DFT results

Crystal & Space group & Theory & Cell volume per atom [Å^3/atom] & measured \\
\hline
Cs2HgF4 & I4/mmm, no. 139 & r2SCAN & 22.5 & - \\
ThPaPt2 & P21/c & r2SCAN & 23.6 & - \\
LiCdGaF6 & P-31c & r2SCAN & 11.8 & - \\
ThOsBe & Imma, no. 74 & r²SCAN+rVV10 & 17.1 & - \\
La3S4 & I-43d, no. 220 & r2SCAN & 24.0 & volume 23.52 Å³/atom (diffraction) \\
Li2Ba2SiH2 & P-3m1, no. 164 & HSE06+D3 & 20.2 & - \\
KLa2CuSeS3 & Cmcm & r2SCAN & 26.7 & - \\
Na2BaO2 & P-3m1, no. 164 & r²SCAN+rVV10 & 16.6 & - \\